First-principles data

At the DFT-PBEsol level, cubic BaSnO3 (Pm-3m) shows a volume of 14.1 Å³ per atom. In experiments on it, the volume is 13.87 Å³/atom (diffraction).
According to DFT-r2SCAN, Y2ScInN4 (P2/m) (-1.6% biaxial strain in the (001) plane) has a mean electron mass of 0.31 electron masses.
At the DFT-PBE level, ordered Hf0.75Zr0.25N (R-3m) (under biaxial strain of +3% in the (10-10) plane) shows a volume of 12.2 Å³ per atom.
At the DFT-PBE level, shandite-type Co3In2S2 (remark: doubtful: it includes the strain energy of another functional's geometry) shows an energy of formation of -0.31 eV per atom.
According to DFT-r2SCAN, LaAuO2 (R-3m) (pressure: 10 GPa) has a calculated band gap of 2.81 eV.
At the DFT-PBEsol level, an atomically thin sheet of MoVS4 shows a density of states within about 0.2 eV of the Fermi level of 0.532 states/eV per atom.
According to DFT-PBEsol, Ba3Pb3Nb4S16 (C2/m) has an energy of formation of -1.05 eV per atom.
At the DFT-PBE level, CsLaTiNbO6 (F-43m) shows a density of states within about 0.2 eV of the Fermi level of 0.229 states/eV per atom.
According to PW91, Mn3S4 (Fd-3m) (under biaxial strain of +3.6% in the (111) plane) has a density of states within about 0.4 eV of the Fermi level of 0.589 states/eV per atom, a spin polarisation near the Fermi level of 63.39 % and a largest spin moment on one atom of 3.724 μB.
At the PET-MAD-S 1.6 (machine-learned potential) level, Sn6GeC9 (R3m) shows a lowest optical phonon at the zone centre (negative if imaginary) of -198.4 cm⁻¹.
According to DFT-PBE, Ti3ZrO8 (Amm2) has a bulk modulus of 47 GPa.
At the DFT-r2SCAN level, Ge7Sn5 (R3) shows a volume of 27.7 Å³ per atom.
According to DFT-PBEsol, NbSiC2 (P3m1) (remark: without LO-TO splitting) has a top optical phonon of 776 cm⁻¹.
At the DFT (LDA) level, BiSc2AlO6 (R3) (constrained to the BiFe2AlO6 lattice) shows a mean electron mass of 0.88 electron masses.
At the DFT-r2SCAN level, FeCoPtNi (Pmmm) (remark: doubtful: it includes the strain energy of another functional's geometry) shows an energy of formation of -0.22 eV per atom.
At the DFT-PBE level, hcp hafnium (P63/mmc) (+1.5% biaxial strain parallel to (10-10), zero out-of-plane strain) shows a lowest optical phonon at the zone centre (negative if imaginary) of 82.75 cm⁻¹.
According to PET-OMat-S (machine-learned potential), Cs3As (cesium arsenide) (Fm-3m) has an energy of formation of -0.21 eV per atom.
At the DFT-r2SCAN level, cubic barium zirconate (Pm-3m) shows an energy of formation of -3.63 eV per atom. In the lab, it shows a formation enthalpy of -1780 kJ/mol (cubic perovskite, powder, 298.15 K, emf third-law analysis combined with binary oxide data).
At the PBE+D3(BJ) level, Al4B4N4As3P (P-6m2) (under biaxial strain of +3% in the (0001) plane) (remark: without LO-TO splitting) shows a top optical phonon of 892 cm⁻¹.
At the PBE0 level, ScN (scandium nitride) (P63/mmc) (under biaxial strain of +1.5% in the (0001) plane) shows a calculated smallest direct gap of 2.992 eV. In the lab, unstrained ScN (rock-salt, Fm-3m) shows a smallest direct gap of 2.1 eV.
According to DFT-PBEsol, Ti4AlN3 (P63/mmc) (-1% biaxial strain in the (0001) plane) (remark: without LO-TO splitting) has a top optical phonon of 635 cm⁻¹. Experimentally, unstrained Ti4AlN3 (P63/mmc) has a highest zone-centre phonon of 596 cm⁻¹ (highest Raman-active mode, E1g, Raman spectroscopy).
At the DFT-PBEsol level, Sb2RuFeO6 (C2/m) (pressure: 20 GPa) shows a density of states within about 0.2 eV of the Fermi level of 0.744 states/eV per atom and a spin polarisation near the Fermi level of -37.32 %.
According to Stillinger-Weber (force field), Cd3Hg2S3Se2 (R3m) has a lowest optical phonon at the zone centre (negative if imaginary) of 35.36 cm⁻¹.
According to PBEsol+U, ScCu3In2O6 (C2/m) (remark: doubtful) has a hole mass (harmonic mean over directions) of 2.774 m_e.
At the DFT-PBE level, Hf2ZrGeS8 (P-42m) (at 5 GPa) (remark: doubtful) shows a hole mass (harmonic mean over directions) of 0.957 m_e.
At the HSE06@PBE level, Ge6STe5 (P1) (under biaxial strain of +1% in the (001) plane) shows a calculated band gap of 0.72 eV.
According to GFN1-xTB (tight binding), BAl3As4 (Amm2) (Imm2 site ordering) has an energy relative to the Amm2 order of 0.000 meV/atom.
According to DFT-r2SCAN, ordered CoGe0.4Si0.6 (C2/m) has a calculated band gap of 0.00 eV.
At the DFT-PBEsol level, BaSiO3 (barium metasilicate) (Amm2) shows a lattice constant a of 3.192 Å, a lattice constant b of 6.334 Å, a lattice constant c of 6.505 Å, a density of 5.389 g/cm³, a mean distance to the nearest neighbour of 1.863 Å and a shortest distance from O to its first shell of neighbours of 1.620 Å. In experiments on BaSiO3 (P212121), the density is 4.4 g/cm³.
At the DFT-r2SCAN level, Ti3W3Ir2 (Pmm2) (under biaxial strain of +2.4% in the (001) plane) shows a longest distance from Ti to its first shell of neighbours of 3.150 Å and a strain normal to the (001) plane of -1.363 %.
At the MACE-MPA-0 (machine-learned potential) level, Co3PdCu2 (P3m1) shows a lowest optical phonon at the zone centre (negative if imaginary) of 65.03 cm⁻¹.
According to PET-OMAD-S+D3(BJ) (machine-learned potential), Cs2Pt3S2Se2 (Fmm2) has a bulk modulus of 29 GPa.